{"formula": "orthorhombic LaLuO₃", "case": "uniaxially strained by -1% along [100]", "expt.": "unstrained LaLuO3 (perovskite, Pnma): static permittivity = 22 (single crystal)", "xc": "r2SCAN", "static dielectric constant": 32.7}
{"formula": "In2AlNSb2", "sg": "I-4m2", "xc": "rSCAN", "density of states within about 0.2 eV of the Fermi level [states/eV per atom]": 0.192}
{"formula": "Cs₂PbCl₂Br₂", "sg": "I4/mmm, #139", "xc": "PBEsol", "elastic constant C13 [GPa]": 7.25, "elastic constant C33 [GPa]": 30.32, "elastic constant C44 [GPa]": 3.48, "Poisson's ratio (Hill average)": 0.324, "longitudinal speed of sound in a polycrystal [km/s]": 2.506, "transverse speed of sound in a polycrystal [km/s]": 1.278}
{"formula": "SnGe5N8", "sg": "F-43m", "case": "-0.8% biaxial strain in the (001) plane", "xc": "r2SCAN", "remark": "without LO-TO splitting", "highest zone-center phonon frequency [cm-1]": 922}
{"formula": "PtMnSe₄", "sg": "P2/m, #10", "xc": "rVV10", "remark": "not the ground state; without LO-TO splitting", "highest zone-center phonon frequency [cm-1]": 247}
{"formula": "hexagonal La₂O₃", "sg": "P3̄m1, #164", "case": "uniaxially strained by -0.75% along [11̄00]", "expt.": "unstrained La2O3 (Ia-3): volume = 18.62 Å³/atom (diffraction)", "xc": "WC", "volume [Å³/atom]": 16.1}
{"formula": "MgCd₅S₄Te₂", "sg": "Cm, #8", "xc": "r2SCAN", "volume [Å³/atom]": 28.0}
{"formula": "CuMn₂InTe₄", "sg": "I4̄2m, #121", "xc": "PBEsol", "formation energy [eV/atom]": -0.09}